Calculated properties

Within LDA, L11 CuPt (No. 166) is found to have a Fermi velocity averaged over the Fermi surface of 7.681 10⁵ m/s.

CuPd3 (No. 65) (+1.6% biaxial strain in the (001) plane, other dimensions held) was studied in PET-OMAD-S (machine-learned potential), where its strain energy per atom equals 8.338 meV/atom and its mean in-plane stress (negative in compression) equals 5.827 GPa.

CGe2Si (No. 156) (+3% biaxial strain in the (0001) plane, other dimensions held) was studied in LDA, where its strain energy per atom equals 18.77 meV/atom and its mean in-plane stress (negative in compression) equals 6.365 GPa.

Ga3PAs2 (P3m1) (+0.75% shear strain between [0001] and [1-100]) was studied in PBE, where its average nearest-neighbour interatomic distance equals 2.432 angstrom, its smallest first-neighbour distance of gallium equals 2.387 angstrom and its largest Ga–ligand distance in the first coordination shell equals 2.487 angstrom.

CoNi2RuSi8 (No. 123) was studied in PBEsol, where its electronic density of states near the Fermi level (within about 0.4 eV) equals 0.323 states/eV per atom.

FeHO2 (No. 62) was studied in PBE, where its electronic density of states near the Fermi level (within about 0.4 eV) equals 0.527 states/eV per atom, its DOS spin polarization near E_F equals -90.66 % and its largest single-site spin moment (m_max) equals 0.840 μB. Experiment gives FeHO2 (α (goethite), Pnma) an ordered moment of 4 μB (for Fe).

Within PET-OMat-S (machine-learned potential), Mo3Cr3Ge2 (R32) is found to have a G_Hill of 105.3 GPa, a modulus of elasticity (Hill average) of 275.3 GPa, an elastic tensor component C11 of 372.2 GPa, an elastic tensor component C12 of 169.8 GPa, an elastic tensor component C13 of 169.1 GPa and an elastic tensor component C33 of 378.8 GPa.

PbS3Zr (No. 62) (-2.4% biaxial strain in the (010) plane) was studied in PBE, where its largest S–ligand distance in the first coordination shell equals 2.925 angstrom and its perpendicular strain ε_⊥ along the (010) normal equals 0.793 %.

Within HSE06@PBE, ordered Si0.5Sn0.5 (No. 187) is found to have a calculated lowest direct bandgap of 0.504 eV.

ordered Mg0.5Zn0.5O (No. 8) (-1.2% uniaxial strain along [010]) was studied in HSE06@PBE, where its calculated lowest direct bandgap equals 3.599 eV. Measurements on Mg0.5Zn0.5O (alloy, P63mc) find a band gap of 4.5 eV (film).

Within PET-OMat-S (machine-learned potential), TaVMoO8 (P1) (P1 order with 100% unlike pairs) is found to have a S-wave velocity of the polycrystalline material of 3.276 km s⁻¹ and a Debye temperature Θ_D from the average sound velocity of 452.4 K.

Within PBEsol, Hg3STe2 (No. 156) (-0.75% uniaxial strain along [0001]) is found to have a strain energy per atom of 0.310 meV/atom and a uniaxial normal stress (compression negative) of -0.422 GPa.

Mn2SeTe (P-6m2) was studied in LDA, where its mean atomic volume equals 19.4 Å³ per atom.

CdErYZn (No. 216) was studied in PET-OMat-S (machine-learned potential) (remark: without LO-TO splitting), where its highest optical phonon frequency at Γ equals 132 cm^-1.

CoFe (No. 65) was studied in MS2, where its net magnetic moment μ equals 2.24 μB/atom. Experimentally, CoFe (Pm-3m) has a saturation moment per atom of 2.4 μB (nearly complete atomic order).

Within PBE, Ge3N4O2Si (No. 1) (+1.6% uniaxial strain along [010]) is found to have a cell length a of 5.096 angstrom, a lattice constant b of 5.563 angstrom, a cell parameter along the c axis of 5.465 angstrom, a theoretical density of 4.016 g/cc, an average nearest-neighbour interatomic distance of 1.748 angstrom and a smallest first-neighbour distance of silicon of 1.644 angstrom.